Calculated properties

Task: estimate the PET-OMat-S (machine-learned potential) result for ordered Ga0.5Al0.5N in R-3m (+1% equibiaxial strain in (11-20)).
Answer: volume 9.2 Å³ per atom

Task: estimate the PET-OMAD-S (machine-learned potential) result for Ru2Al3 in I4/mmm.
Answer: elastic constant C44 109.2 GPa, Poisson's ratio (Hill average) 0.271, longitudinal speed of sound in a polycrystal 6.628 km/s, transverse speed of sound in a polycrystal 3.715 km/s and elastic Debye temperature 517.9 K

Task: estimate the LDA result for Cu3Au-type ScPt3.
Answer: density of states within about 0.2 eV of the Fermi level 0.635 states/eV per atom and mean Fermi velocity 4.116 10⁵ m/s

Task: estimate the GW (G0W0 from PBE) result for halite (common salt).
Answer: calculated smallest direct gap 8.070 eV
In experiments on it, the band gap is 8.75 eV (rock salt, mostly low-temperature values).

Q: What does PBEsol give for AlBP2 in R3m?
A: The volume is 15.8 Å³ per atom.

Task: estimate the PBEsol result for TiAl in P-3m1.
Answer: lattice constant a 2.924 Å, lattice constant c 8.877 Å, density 3.781 g/cm³ and mean distance to the nearest neighbour 2.774 Å
Experiment gives TiAl (P4/mmm) a density of 3.8 g/cm³ (stoichiometric binary).

Task: estimate the PBEsol result for TiWN in P3m1.
Answer: volume 11.9 Å³ per atom

Task: estimate the optB88-vdW result for InBPSb in R3m (+1.5% biaxial strain in the (0001) plane).
Answer: volume 23.5 Å³ per atom

Q: What does GW (G0W0 from PBE) give for 1T-SnSSe (ε_biax = +3% in the (0001) plane, all other strains zero)?
A: The calculated band gap is 1.17 eV.
Experimentally, SnSSe (alloy, P-3m1) has a band gap of 1.59 eV (nanostructure, diffuse reflectance).

Q: What does spline MEAM (force field) give for Mo (molybdenum) in Im-3m (uniaxially strained by +2% along [111])?
A: The volume is 16.0 Å³ per atom.
In the lab, unstrained Mo (Im-3m) shows a volume of 15.58 Å³/atom (diffraction).

Q: What does PET-OMat-S (machine-learned potential) give for Hf2VTiN4 in I4/mmm (remark: not the ground state)?
A: The elastic constant C44 is 95.77 GPa, the Poisson's ratio (Hill average) is 0.271, the longitudinal speed of sound in a polycrystal is 6.460 km/s, the transverse speed of sound in a polycrystal is 3.621 km/s and the elastic Debye temperature is 545.0 K.

Q: What does r2SCAN give for Ta2WIr in P4/mmm?
A: The resistivity times mean free path, ρλ (in the basal plane) is 10.09 10⁻¹⁶ Ω m², the resistivity times mean free path, ρλ (along c) is 12.46 10⁻¹⁶ Ω m², the Poisson's ratio (Hill average) is 0.349, the longitudinal speed of sound in a polycrystal is 4.615 km/s, the transverse speed of sound in a polycrystal is 2.220 km/s and the elastic Debye temperature is 292.1 K.